DFT results

We ran r2SCAN on Rb2SiH6 (space group Fm-3m, no. 225) (using the Cs2SiH6 cell parameters) (remark: without LO-TO splitting) and found that its highest Γ-point phonon frequency is 1770 1/cm. When unstrained Rb2SiH6 (Fm-3m) is measured, the highest zone-centre phonon is 1742 cm⁻¹ (powder, Raman).
We ran sX-LDA on CaMg2Sb2 (space group P-3m1, no. 164) and found that its computed band-gap energy is 1.09 eV.